DFT results

| Formula | Symmetry | Method | Calculated bandgap energy [eV] | experiment |
|---|---|---|---|---|
| AgRhO3 | R-3c | r2SCAN meta-GGA | 0.00 | - |
| ZnAg₂Ba₂O₂Se₂ | Cmce, #64 | HSE06 hybrid DFT | 2.06 | - |
| CdBaO₂ | P4/mmm, #123 | r2SCAN meta-GGA | 0.00 | - |
| PbCuVO4(OH) | Pnma | r2SCAN meta-GGA | 1.45 | - |
| Be₂B₂O₅ | Ccc2, #37 | evGW0 | 10.72 | - |
| Be₃CsSeI₅ | P2₁, #4 | r2SCAN+rVV10 | 3.87 | - |
| Bi₃Ba₄F₁₇ | R3̄, #148 | PBE0 | 7.33 | - |
| 4H-Ge | P6₃/mmc, #194 | r2SCAN meta-GGA | 0.27 | - |
| SnSrN₂ | R3̄m, #166 | DD-r2SCANH with spin-orbit coupling | 2.54 | - |
| MgLi₂I₄ | I4̄, #82 | HSE06 hybrid DFT | 4.92 | - |
| Ba2Ge5S12 | P1 | HSE06 hybrid DFT | 2.63 | - |
| double perovskite OsSr₂LiO₆ | - | r2SCAN meta-GGA | 0.00 | - |
| Li3ZnAlS4 | P21 | DD-r2SCANH with spin-orbit coupling | 5.74 | - |
| BiSrO₂Cl | Cmcm, #63 | G0W0 with spin-orbit coupling | 4.96 | band gap = 3.5 eV (powder) |
| ZnBaF₄ | I4̄2m, #121 | HSE06 hybrid DFT | 7.48 | - |
| Hg₃Hf | Pm3̄m, #221 | r2SCAN meta-GGA | 0.00 | - |
| V₂NaF₆ | P2/c, #13 | r2SCAN+U | 0.00 | - |
| Ru₂BaSb₂ | I4/mmm, #139 | DFT (PBE) | 0.00 | - |
| FeCdO₃ | R3̄, #148 | HSE06 hybrid DFT | 1.61 | - |
| Li2TiSiO5 | P4/nmm | GW (G0W0 from r2SCAN) | 6.42 | - |
| Hg₂PBrCl | C2/m, #12 | HSE06 hybrid DFT | 2.08 | - |
| SbSBr | Pnma, #62 | HSE06 hybrid DFT | 2.41 | band gap = 2.22 eV (SbSI type) |
| Na6BiH2Br | Fm-3m | DD-RSH-CAM with spin-orbit coupling | 2.38 | - |
| HgMg₂As₂ | P3m1, #156 | r2SCAN+rVV10 | 0.25 | - |
| anticotunnite Rb₂S | - | r2SCAN+rVV10 | 2.61 | - |
| W₂HgSe₄ | P3̄m1, #164 | HSE06 hybrid DFT | 0.92 | - |
| BeSiB₂O₆ | P1, #1 | HSE06 hybrid DFT | 8.10 | - |
| CuSiO₂F₂ | Cmcm, #63 | HSE06 hybrid DFT | 4.55 | - |
| BiTlK₂Cl₆ | P2₁, #4 | HSE06 hybrid DFT | 4.81 | - |
| BeB₂O₄ | I4̄, #82 | DD-r2SCANH | 10.93 | - |
| Co(OH)2 | Fdd2 | r2SCAN meta-GGA | 1.95 | - |
| Sr₂BiO₆As | Cmc2₁, #36 | HSE06 hybrid DFT | 4.28 | - |